compound; space group; system; lab value; method; remark; result
orthorhombic TiNbCN; #51; -; -; GGA-PBEsol; -; volume 10.2 Å³ per atom
cubic ZrO2; Fm-3m; -; -; GAM; -; lowest optical phonon at the zone centre (negative if imaginary) 161.5 cm⁻¹
Al2In2N2PAs; Pmm2; -1% biaxial strain in the (100) plane; -; r²SCAN; -; "density of states within about 0.2 eV of the Fermi level 0.159 states/eV per atom; energy relative to the unstrained cell 2.017 meV/atom; mean in-plane stress, positive in tension -1.726 GPa"
trigonal Li2TiF6 (lithium hexafluorotitanate); #162; -; -; r²SCAN+D3(BJ)-ATM; -; calculated band gap 5.23 eV
tetragonal Na2Mg2SbBi; #99; -; -; r²SCAN; -; mean electron effective mass 0.12 electron masses
L12 NiPt3; -; -; -; EAM (force field); without LO-TO splitting; highest zone-center phonon frequency 200 cm⁻¹
orthorhombic MgSO4 (magnesium sulfate); #31; lattice parameters set to CdSO4 values; -; HSE; -; calculated band gap 6.75 eV
tetragonal CaZnLaAg; #99; -; -; WC; doubtful: it includes the strain energy of another functional's geometry; formation energy -0.26 eV per atom
hexagonal LaTaSi3; #194; -; -; DFT-LDA; -; volume 18.6 Å³ per atom
rutile ruthenium dioxide; -; [100] axis strained uniaxially by +1%; unstrained RuO2 (P42/mnm): volume = 10.45 Å³/atom (diffraction); r²SCAN; -; volume 10.4 Å³ per atom
cubic Rb2PdAgF6; #225; -; -; GGA-PBEsol; -; volume 16.1 Å³ per atom
orthorhombic In2Ga2N3As; #25; -; -; HSE03; -; density of states within about 0.2 eV of the Fermi level 0.089 states/eV per atom
LaNiZnGa2; I-4m2; -; -; HSE; -; calculated band gap 0.00 eV
Si5C; P3m1; at 4 GPa; -; GFN1-xTB (tight binding); -; lowest optical phonon at the zone centre (negative if imaginary) 88.37 cm⁻¹
rhombohedral Be2Mg3Se5; #160; -; -; GGA-PBEsol; -; calculated band gap 2.53 eV
Li5NbO5; C2/m; -; -; vdW-DF-cx; -; volume 9.9 Å³ per atom